DFT results

Within HSEsol, MgO₂ (Pa3̄) is found to have a calculated largest Eg near the Fermi energy of 6.603 eV and a calculated energy gap between occupied and unoccupied states of 6.603 eV. Experimentally, MgO2 (Pa-3) has an optical gap of 4.41 eV (nanostructure, UV-Vis absorption).

Within HSEsol, a neutral As vacancy (V_{As}) (4-fold site) in KMg₂Cd₂As₃ (R3̄m) (calculated in a cell of 32 atoms) is found to have a calculated largest Eg near the Fermi energy of 0.321 eV and a calculated energy gap between occupied and unoccupied states of 0.000 eV.

Within MACE-MPA-0 (machine-learned potential), the (100) surface of YNi₂SiP (I4mm) (5.8 Å slab) is found to have a γ_surf of 1.6 J m-2.

Within HSE06, Ba₂Pt₂InPbGe₄ (P4mm) is found to have a DOS within ~0.4 eV of EF of 0.290 states/eV per atom.

A two-dimensional crystal of Sn₂PtS₆ (R3̄) (number of layers: 2) was studied in GW (G0W0@PBE), where its calculated minimum direct energy gap equals 3.104 eV.

RhPd3As8 (R-3) was studied in r2SCAN, where its DOS within ~0.4 eV of EF equals 0.300 states/eV per atom.

Sb replacing Sn (Sb_{Sn}) in SnS₂ (I4̄2d) (sublattice concentration 1/10) was studied in DD-r²SCANH, where its calculated energy gap between occupied and unoccupied states equals 1.491 eV, its net spin magnetisation per cell equals 1 μB and its maximum spin magnetic moment on a single atom equals 0.144 μB.

Within LDA, GeBi₂Se₄ (R3m) is found to have an enthalpy of formation of -0.3 eV atom⁻¹.

The (100) surface of Ti₃Au₄ (I4/mmm) (5.0 Å slab) was studied in r2SCAN (remark: doubtful), where its average nearest-neighbor distance equals 2.700 Å, its film thickness t from the outermost nuclear positions equals 3.515 Å and its minimum interatomic distance equals 2.602 Å.

A (100)-cut slab of Pt₄Ni₄Ga (roughly 8 angstroms thick, using the ordered phase's crystallographic axes, outermost nickel atoms replaced by iron) was studied in LDA, where its WF equals 4.6 eV.

Within CAM-B3LYP, Se replacing Te (Se_{Te}) (site 1 of 5) in Cd₄Zn₂STe₅ (Cm) (sublattice concentration 1/15) is found to have a calculated largest Eg near the Fermi energy of 3.869 eV and a calculated energy gap between occupied and unoccupied states of 3.869 eV.

Within PBEsol, NiBi4 (P4/nbm) is found to have a volume of 26 Å³/atom.

Within OFR2, Pd substituting for Pt (next to 6 Pt and 6 Rh) in Rh5Pt7 (C2/m) (1 in 21) is found to have a DOS within ~0.4 eV of EF of 1.595 states/eV per atom.

Li2CoGeS4 (Pc) was studied in HSE06, where its calculated largest Eg near the Fermi energy equals 2.858 eV, its calculated energy gap between occupied and unoccupied states equals 2.858 eV and its maximum spin magnetic moment on a single atom equals 2.545 μB.

P substituting for O in Fe2O3 (R-3c) (1 in 24) was studied in HISS, where its maximum spin magnetic moment on a single atom equals 4.197 μB.

Within PBEsol, Cs₃RbCa₂H₈ (Amm2) is found to have a volume of 22 Å³/atom.

A neutral Ag-on-In antisite defect (Ag_{In}) (10-fold site) in SrAg₄In₈ (C2/m) (calculated in a cell of 26 atoms) was studied in MS0, where its DOS within ~0.4 eV of EF equals 0.307 states/eV per atom.

Within rev-vdW-DF2, ScSiTe₃ (P3̄1m) is found to have an enthalpy of formation of -0.7 eV atom⁻¹.

Pb₄SnSeTe₄ (I4mm) was studied in r²SCAN+SOC (remark: doubtful: it includes the strain energy of another functional's geometry), where its enthalpy of formation equals -0.4 eV atom⁻¹.

Heusler TiCo₂Sn was studied in PBEsol, where its net magnetization equals 0.5 μ_B/atom. Experimentally, it has a saturation moment per atom of 0.482 μB (at 4.2 or 5 K).

A neutral Ar interstitial (Arᵢ) in BaHf₄S₈ (R3̄m) (calculated in a cell of 26 atoms) was studied in MS-PBEl, where its DOS within ~0.4 eV of EF equals 0.322 states/eV per atom.

The (010) surface of TaNbO5 (P21/m) (9.6 Å film) was studied in SCAN, where its electron affinity χ equals 4.1 eV.

Within PBEsol, Sr replacing Ca (Sr_{Ca}) in CaPd₂Sb (Pnma) (sublattice concentration 1/8) is found to have a DOS within ~0.4 eV of EF of 0.325 states/eV per atom.

Within r2SCAN, a neutral In vacancy in InAlS3 (P63/mmc) (30-atom cell, from the pure elements) is found to have an E_form of 5.5 eV.

ScAgTe2 (R3m) was studied in PBE0, where its calculated largest Eg near the Fermi energy equals 1.764 eV and its calculated energy gap between occupied and unoccupied states equals 1.764 eV.

Within r2SCAN, a neutral O vacancy (site 1 of 4) in In3GeO6 (Cmc21) (40-atom cell) is found to have a DOS within ~0.4 eV of EF of 0.069 states/eV per atom.

V₄AgGaC₂ (P6̄m2) was studied in HSE06 (remark: doubtful: it includes the strain energy of another functional's geometry), where its enthalpy of formation equals -0.5 eV atom⁻¹.

A neutral native Al interstitial (Alᵢ) in Zr₂AgAl (P4/mmm) (calculated in a cell of 32 atoms) was studied in HSEsol, where its DOS within ~0.4 eV of EF equals 0.583 states/eV per atom.

Within r2SCAN, the (001) surface of NiTi₂O₅ (Cmcm) (4.9 Å slab) is found to have a maximum spin magnetic moment on a single atom of 1.653 μB.

Within LDA, a neutral W vacancy (V_{W}) (site 3 of 3) in ordered WSe₁.₅Te₀.₅ (P6̄m2) (calculated in a cell of 36 atoms) is found to have a calculated energy gap between occupied and unoccupied states of 0.000 eV.

Within PET-OMat-S (machine-learned potential), ordered Sr₀.₂₅Ca₀.₇₅Se (Imma) is found to have a volume of 28 Å³/atom.

SrYBS₄ (P2₁/m) was studied in r2SCAN, where its lattice constant a equals 6.157 Å, its length of lattice vector b equals 6.297 Å and its length of lattice vector c equals 7.954 Å.